{"compound": "PtPdSe4", "space_group": "P2_1/c", "system": "+1.5% biaxial strain in the (001) plane", "method": "rVV10", "volume [Å³ per atom]": 23.3}
{"compound": "GaSb3STe5", "space_group": "R3m", "system": "at 2 GPa", "method": "TASK", "DOS near E_F (about ±0.2 eV) [states/eV per atom]": 0.074}
{"compound": "Cd4S2TeSe", "space_group": "I-4m2", "method": "PBEsol", "heat of formation [eV atom⁻¹]": -0.42}
{"compound": "InTaO4", "space_group": "Cmmm", "method": "r2SCAN", "volume [Å³ per atom]": 12.4, "experiment": "InTaO4 (P2/c): volume = 11.98 Å³/atom (diffraction)"}
{"compound": "KTlO2", "space_group": "P-3m1", "method": "mBJ", "average electron effective mass [mₑ]": 0.48}
{"compound": "SiGe", "space_group": "P-4m2", "method": "Tersoff (force field)", "volume [Å³ per atom]": 21.3}
{"compound": "Mg3HgO4", "space_group": "Imm2", "method": "PBEsol", "remark": "without LO-TO splitting", "ω_max(Γ) [1/cm]": 582}
{"compound": "TaAlB4", "space_group": "P6/mmm", "method": "rVV10", "remark": "doubtful: it includes the strain energy of another functional's geometry", "heat of formation [eV atom⁻¹]": -0.29}
{"compound": "La4Sb3As", "space_group": "Pm-3m", "method": "PET-OMAD-S (machine-learned potential)", "highest Gamma-point phonon wavenumber of the calculated cell [1/cm]": 117.2, "enthalpy of mixing ΔH_mix from the Fm-3m end members LaSb and LaAs [meV/atom]": 33.10}
{"compound": "Hf2ZrIr6Pt3", "space_group": "C2/m", "method": "MS-B86bl", "volume [Å³ per atom]": 15.3}
{"compound": "Fe2Co2Ni3Pt", "space_group": "Fmmm", "method": "r2SCAN", "heat of formation [eV atom⁻¹]": -0.15}
{"compound": "GeBi4Te7", "space_group": "P-3m1", "system": "+4.5% shear strain between [1-100] and [0001]", "method": "optB88-vdW", "remark": "without LO-TO splitting", "ω_max(Γ) [1/cm]": 141}